DFT (r2SCAN) run on ScW7 intermetallic (#229) finished: ρ = 17.10 g/cc, decomposition energy (negative if stable) = 135 meV atom⁻¹, E_coh per atom = 7.34 eV/atom, density of states at the Fermi level = 0.62 per eV per atom
DFT (r2SCAN) run on Ba2RhO4 (barium rhodium oxide) (#139) finished: oxygen p-band centre (occupied states only) = -2.86 eV
r²SCAN+rVV10 run on LaAuO (lanthanum gold oxide) (#166) finished: formation energy = -2.33 eV/atom
DFT (PBE) run on La4Ir3 (I-43d) finished: computed VBM–CBM gap = 0.00 eV
r²SCANh run on Li2ZnO2 (lithium zinc oxide) (#111) finished: computed VBM–CBM gap = 4.05 eV
DFT (r2SCAN) run on RuV2O6 (ruthenium vanadium oxide) (#136) finished: ρ = 5.55 g/cc, E_coh per atom = 5.78 eV/atom, density of states at the Fermi level = 0.401 per eV per atom
DFT (r2SCAN) run on Ga4NbO8 (C2/m) finished: magnetic moment = 0.00 μB/atom
r²SCAN+rVV10 run on Na2KBN2 (#139) finished: V/N = 14.9 Å³/atom
DFT (r2SCAN) run on Li9U2S8 (lithium uranium sulfide) (#166) (remark: the magnetic order is undecided) finished: maximum atomic magnetic moment μ_max = 2.22 μ_B, magnetic polarization J = 0.16 T, absolute DOS spin polarization at EF = 67 %, energy gain of the FM state over the most stable alternative spin configuration = 0.0 meV per magnetic atom
DFT (PBE) run on EuRb4Si2Se6 (#5) finished: V/N = 33.4 Å³/atom
r²SCAN+U run on MnSbO4 (#109) finished: degree of spin polarisation of a current flowing in the best direction = 0.0 %, largest altermagnetic splitting between spin-up and spin-down bands = 0.00 eV, mean altermagnetic spin-splitting energy ⟨ΔE⟩ = 0.000 eV, energy of the lowest non-altermagnetic order relative to the lowest altermagnetic order = -49.5 meV per magnetic atom
DFT (r2SCAN) run on SmMnB2 (samarium manganese boride) (#62) (remark: 4f moments left out) finished: magnetic moment = 0.54 μB/atom
r²SCAN+U run on RbCr4O8 (rubidium chromium oxide) (#87) finished: V/N = 11.0 Å³/atom [observed: RbCr4O8 (C2/m): volume = 11.02 Å³/atom (diffraction)]
DFT (r2SCAN) run on NiV2N2 (nickel vanadium nitride) (#139) finished: magnetic moment = 0.00 μB/atom
DFT (r2SCAN) run on CsMgTaO4 (cesium magnesium tantalum oxide) (#82) finished: V/N = 22.1 Å³/atom
DFT (r2SCAN) run on Mg3CaGeN4 (#8) finished: V/N = 12.8 Å³/atom
DFT (r2SCAN) run on LiNi2BeSi2 (lithium nickel beryllium silicide) (#164) finished: formation energy = -0.33 eV/atom
r²SCAN+rVV10 run on TlIn3S5 (thallium indium sulfide) (#12) finished: magnetic moment = 0.00 μB/atom
r²SCAN+D4 run on PSOF7 (#1) finished: V/N = 14.5 Å³/atom
an optimally tuned hybrid (PBE-based) run on ordered Cs0.5Rb0.5Br (#123) finished: tuned SR EXX fraction = 49.5 %, mean-square spread of the Wannier orbital chosen for optimal tuning = 2.11 Å²
vdW-DF3-opt2 run on IrSbS (#29) finished: formation energy = -0.50 eV/atom
DFT (r2SCAN) run on CaCuN (calcium copper nitride) (#131) finished: modulus of rigidity = 53 GPa, elastic modulus = 137 GPa
r²SCAN+rVV10 run on LiSrScTe3 (Cmcm) finished: V/N = 28.3 Å³/atom
DFT (r2SCAN) run on AgMn2FeTe4 (P-4m2) finished: V/N = 30.4 Å³/atom